{"compound": "SnGe3Pb3C3", "space_group": "R3m", "method": "HSE06", "remark": "doubtful: it includes the strain energy of another functional's geometry", "E_form [eV per atom]": 1.19}
{"compound": "Mg4In4Sn", "space_group": "I4/mmm", "method": "HSE06", "remark": "doubtful: it includes the strain energy of another functional's geometry", "E_form [eV per atom]": -0.07}
{"compound": "CdHgMgO3", "space_group": "Cc", "method": "PBEsol+D3(BJ)", "E_form [eV per atom]": -1.41}
{"compound": "Fe2Co2Ni", "space_group": "R3m", "method": "HSE06", "remark": "doubtful: it includes the strain energy of another functional's geometry", "E_form [eV per atom]": -0.05}
{"compound": "Ir2NiRu5Cu4", "space_group": "Cm", "method": "HSE06", "E_form [eV per atom]": 0.20}
{"compound": "AgCuGa4", "space_group": "P4/mmm", "method": "MACE-MPA-0 (machine-learned potential)", "E_form [eV per atom]": -0.05}
{"compound": "ZrSnS2Se2", "space_group": "Pmn21", "system": "nanosheet, number of layers: 1", "method": "PBEsol", "remark": "doubtful: it includes the strain energy of another functional's geometry", "E_form [eV per atom]": -0.85}
{"compound": "Cs2RbIn9", "space_group": "I-4m2", "method": "r2SCAN", "E_form [eV per atom]": -0.28}
{"compound": "Ti3Co2Cu3", "space_group": "P-62m", "method": "r2SCAN", "E_form [eV per atom]": -0.16}
{"compound": "La2Cu2O5", "space_group": "Pbam", "method": "TM", "remark": "doubtful: it includes the strain energy of another functional's geometry", "E_form [eV per atom]": -2.26}
{"compound": "Sc6PtSe2", "space_group": "P-62m", "method": "PBEsol", "E_form [eV per atom]": -1.03}
{"compound": "FeNi5Pt8In2", "space_group": "Fmmm", "method": "PBEsol", "E_form [eV per atom]": -0.21}
{"compound": "SnTiNb2S8", "space_group": "C2", "method": "BEEF-vdW", "E_form [eV per atom]": -0.92}
{"compound": "Ga7Te10", "space_group": "R32", "measured": "formation enthalpy = -958 kJ/mol (relying on a tabulated enthalpy of Ga₂Te₃, at 298 K, by the electromotive force method)", "method": "AM05", "remark": "doubtful: it includes the strain energy of another functional's geometry", "E_form [eV per atom]": -0.30}
{"compound": "Ge2O3", "space_group": "R-3", "method": "vdW-DF", "E_form [eV per atom]": -1.49}
{"compound": "CsAu2As", "space_group": "Cmcm", "method": "LDA", "remark": "doubtful: it includes the strain energy of another functional's geometry", "E_form [eV per atom]": -0.23}
{"compound": "HfFe2Al", "space_group": "P4/mmm", "method": "r2SCAN", "remark": "doubtful: the run may have ended in a false, metastable or unconverged electronic or spin state", "E_form [eV per atom]": -0.14}
{"compound": "YScIr", "space_group": "Pnma", "method": "vdW-DF-C09", "remark": "doubtful: it includes the strain energy of another functional's geometry", "E_form [eV per atom]": -0.79}
{"compound": "Li2CaMgBr6", "space_group": "R3", "method": "OFR2", "remark": "doubtful: it includes the strain energy of another functional's geometry", "E_form [eV per atom]": -1.88}
{"compound": "Ti4Ru5Sn", "space_group": "P4/mmm", "method": "PET-OMat-S (machine-learned potential)", "E_form [eV per atom]": -0.62}
{"compound": "ScCu5", "space_group": "F-43m", "method": "PBEsol", "E_form [eV per atom]": -0.17}
{"compound": "FrHPo", "space_group": "Amm2", "method": "PBEsol", "E_form [eV per atom]": -0.46}
{"compound": "Ba2ZnAsSb", "space_group": "P21/m", "method": "r²SCAN+SOC", "remark": "doubtful: it includes the strain energy of another functional's geometry", "E_form [eV per atom]": -1.10}
{"compound": "MgPt4Zn2Ge", "space_group": "P4/mmm", "method": "r2SCAN", "E_form [eV per atom]": -0.60}